Task: estimate the r²SCAN+U result for FrMgVF6 (Imma).
Answer: cell volume per atom 15.6 Å³/atom

Q: What does r2SCAN give for the lead titanium fluoride Pb2TiF8 (C2/m, monoclinic)?
A: The cell volume per atom is 16.0 Å³/atom.

Q: What does r2SCAN give for the yttrium indium fluoride YIn2F4 (I4/mmm, tetragonal)?
A: The cell volume per atom is 24.2 Å³/atom.

Task: estimate the r²SCAN+rVV10 result for the francium antimonide Fr2Sb3 (Fmmm, orthorhombic).
Answer: cell volume per atom 49.3 Å³/atom

Task: estimate the r²SCAN+rVV10 result for PaK2I2Br4 (C2/m, monoclinic).
Answer: cell volume per atom 38.1 Å³/atom

Task: estimate the r2SCAN result for CaBi2F8 (C2/m).
Answer: cell volume per atom 13.8 Å³/atom

Q: What does r²SCAN+U give for Zn2CuTeO6 (P21/c, monoclinic)?
A: The cell volume per atom is 10.7 Å³/atom.

Q: What does r2SCAN give for MnTh3N6 (Cmc21)?
A: The cell volume per atom is 15.4 Å³/atom.

Task: estimate the r2SCAN result for the europium plutonium nitride EuPuN2 (R-3m, rhombohedral).
Answer: cell volume per atom 15.8 Å³/atom

Q: What does r2SCAN give for the Mn-Pd-Zn compound MnPdZn2 (Fm-3m, cubic)?
A: The cell volume per atom is 14.0 Å³/atom.

Task: estimate the r²SCAN+rVV10 result for CaBaAsI (R3m, rhombohedral).
Answer: cell volume per atom 35.6 Å³/atom

Q: What does r²SCAN+rVV10 give for the potassium calcium indium antimonide K2CaInSb2 (Ibam, orthorhombic)?
A: The cell volume per atom is 35.9 Å³/atom.

Q: What does r2SCAN give for MgCa4B3N6 (Im-3m, cubic)?
A: The cell volume per atom is 12.8 Å³/atom.

Q: What does r2SCAN give for the magnesium tin germanide Mg6Sn2Ge (Immm, orthorhombic)?
A: The cell volume per atom is 24.3 Å³/atom.

Task: estimate the r²SCAN+rVV10 result for GaBa2SbN (P21/m, monoclinic).
Answer: cell volume per atom 28.5 Å³/atom

Q: What does r²SCAN+rVV10 give for C2H3CuN4S (P21/c)?
A: The cell volume per atom is 10.6 Å³/atom.
When it is measured, the volume is 11.15 Å³/atom (296 K, diffraction).